Calculated properties

[evGW0@r2SCAN] Cd2Si2P3As in No. 5: computed band gap = 1.87 eV
[HSE12s+SOC] Ta4V2C3 in No. 156: computed band gap = 0.00 eV
[DFT (LDA)] ordered Sn0.25Ge0.375Si0.375 in No. 160: computed band gap = 0.00 eV
[HSEsol] Na2PtI6 in No. 148: computed band gap = 1.64 eV
[DFT (r2SCAN)] Cd5S3Se2 in I-4m2, +2% uniaxial strain along [001], other dimensions held: computed band gap = 1.18 eV
[hybrid DFT (HSE06)] CsRbSn2O3 in No. 166, at 6 GPa: computed band gap = 1.23 eV
[hybrid DFT (HSE06)] WSi3C4 in Amm2, -4.5% biaxial strain in the (001) plane, other dimensions held: computed band gap = 0.00 eV
[hybrid DFT (HSE06)] AgInTe2O8 in C2/m, +3% biaxial strain in the (001) plane: computed band gap = 1.90 eV
[DD-PBE0] anatase (titanium dioxide): computed band gap = 3.58 eV; vs measured: band gap 3.2 eV (anatase, bulk value)
[DD-RSH-CAM] ordered Sc0.5In0.5N in No. 156: computed band gap = 2.55 eV
[hybrid DFT (HSE06)] GaB4As3PSb in No. 1, -2.4% uniaxial strain along [100], other dimensions held: computed band gap = 1.39 eV
[HISS] La2Co2AlSi in No. 99: computed band gap = 0.00 eV
[r2SCAN+rVV10] FeNi2Te4 in No. 12, +3% biaxial strain in the (001) plane: computed band gap = 0.00 eV
[DFT (r2SCAN)] LaScPt2Ga2 in No. 164: computed band gap = 0.00 eV
[hybrid DFT (HSE06)] Hg2SnGeP4 in No. 82: computed band gap = 0.64 eV
[GW (G₀W₀@HSE06)] InGa2AlP2As2 in No. 8: computed band gap = 1.99 eV
[WC] Ba2SrCaO8 in No. 71: computed band gap = 2.56 eV
[hybrid DFT (HSE06)] In4S4TeSe in No. 44, +4.5% shear strain between [010] and [001]: computed band gap = 2.41 eV
[HSE12s+SOC] PdPbF6 in No. 148, -2% biaxial strain in the (0001) plane (remark: doubtful: it relaxed to a cell whose proportions differ from the given one's by over 8%): computed band gap = 3.66 eV
[DFT (PBEsol)] Pt3Ge in No. 140: computed band gap = 0.00 eV
[hybrid DFT (HSE06)] Li2Hg2PSb in No. 160, -1.5% uniaxial strain along [1-100]: computed band gap = 0.00 eV
[optB88-vdW] MgHg2ZnTe4 in No. 156, +3.38% shear strain between [11-20] and [0001]: computed band gap = 0.19 eV
[hybrid DFT (HSE06)] β-cristobalite-type germania in No. 122, +1% biaxial strain in the (001) plane: computed band gap = 5.73 eV; vs measured: unstrained GeO2 (rutile, P42/mnm): band gap 4.6 eV (single crystal, spectroscopic ellipsometry)
[SOGGA11-X] EuMnSbF in Pmmn, at 1.5 GPa: computed band gap = 2.84 eV